When Ta2NS [Amm2, #38] is calculated with DFT-PBEsol, the ΔHf is -0.7 eV atom⁻¹.
When Tm2FeGa6Bi2 [P4/mmm] is calculated with DFT-PBE, the atomic volume is 21 A^3/atom.
When GeTe [F-43m] is calculated with DFT-PBEsol, the atomic volume is 36 A^3/atom. As measured, GeTe (Fm-3m) has a volume of 27.16 Å³/atom (diffraction).
We ran DFT-PBEsol on MgPtAgGa [F-43m, #216] and found that its DOS near EF (about ±0.2 eV) is 0.312 states/eV per atom and its average vF is 10.38 10⁵ m/s.
We ran DFT-PBEsol on Rb2Ca2AsSb [P4mm] (+0.5% biaxial strain in the (001) plane) and found that its strain along the (001) plane normal is -0.437 %.
We ran GFN1-xTB (tight binding) on SnGe7Si4 [Cm] (-2.25% biaxial strain in the (010) plane) and found that its atomic volume is 23 A^3/atom.
When Cd2AsCl [P3m1, #156] is calculated with PET-OMat-S (machine-learned potential), the atomic volume is 31 A^3/atom.
When CoPdSi2 [P21, #4] is calculated with DFT-PBE, the atomic volume is 13 A^3/atom.
We ran DFT (LDA) on CrMoN2 [P-3m1] (remark: doubtful) and found that its DOS near EF (about ±0.2 eV) is 0.683 states/eV per atom and its average vF is 4.309 10⁵ m/s.
When LiCd2 [P6/mmm, #191] is calculated with DFT-PBEsol, the atomic volume is 20 A^3/atom.
We ran DFT-r2SCAN on L21 Co2MnGe and found that its DOS near EF (about ±0.2 eV) is 0.315 states/eV per atom, its average vF is 5.484 10⁵ m/s, its spin polarization P close to the Fermi level is 78.64 % and its largest local spin magnetic moment μ_spin is 3.253 μB. Experimentally, it has an ordered moment of 3.61 μB (for Mn, spin moment, neutron scattering).
When chalcopyrite silver gallium telluride is calculated with HSE06@PBE, the computed energy band gap is 1.1 eV. As measured, it has a band gap of 1.32 eV (chalcopyrite, direct).
We ran WC on wurtzite cadmium(II) sulfide [P63mc, #186] (+2.4% (0001) biaxial strain) and found that its computed Eg^dir is 0.988 eV. Experiment gives unstrained CdS (P63mc) a band gap of 2.4 eV (bulk).
When ordered CdS0.5Se0.5 [P4/mmm, #123] (-0.8% [001] uniaxial strain) is calculated with PBEsol+D3, the atomic volume is 21 A^3/atom.
We ran PET-MAD-S 1.6 (machine-learned potential) on Sc2AlBiO6 [R3] (-2% biaxial strain in the (0001) plane) and found that its strain energy is 11.52 meV/atom and its mean in-plane stress σ∥ (positive = tensile) is -8.058 GPa.
When a free-standing 2D crystal of PtMoSe3Te is calculated with DFT-r2SCAN, the mean nearest-neighbor separation is 2.512 Å, the vertical distance between the top and bottom atoms is 3.807 Å, the lattice parameter a is 3.558 Å, the b lattice parameter is 6.247 Å and the avg. NN distance at the Pt site (6 neighbors) is 2.576 Å.
When Ti4ZnSnN2 [P-6m2, #187] is calculated with MS2, the DOS near EF (about ±0.2 eV) is 0.517 states/eV per atom.
We ran LAK on LiNbS2 [P-6m2] (-0.5% biaxial strain in the (0001) plane) and found that its DOS near EF (about ±0.4 eV) is 0.308 states/eV per atom.
We ran DFT (LDA) on a free-standing 2D crystal of ordered PbSe0.5S0.5 and found that its CBM depth below vacuum is 3.3 eV.
We ran DFT-r2SCAN on Tl4PbTe3 [I4/mcm] (+0.75% biaxial strain in the (001) plane) and found that its strain along the (001) plane normal is -0.632 %.
We ran DFT (LDA) on MgCdHgS3 [P3m1, #156] and found that its ΔHf is -0.9 eV atom⁻¹.
When Li2AgAl [Fm-3m, #225] is calculated with DFT-PBEsol, the DOS near EF (about ±0.2 eV) is 0.299 states/eV per atom and the average vF is 10.51 10⁵ m/s.
We ran PET-OMAD-S (machine-learned potential) on In3AlGa2N6 [P31m, #157] (remark: without LO-TO splitting) and found that its highest phonon wavenumber at q = 0 (without LO–TO splitting) is 688 cm-1.
We ran DFT-PBEsol on ordered Mg0.5Zn0.5O [Pmc21, #26] and found that its atomic volume is 12 A^3/atom.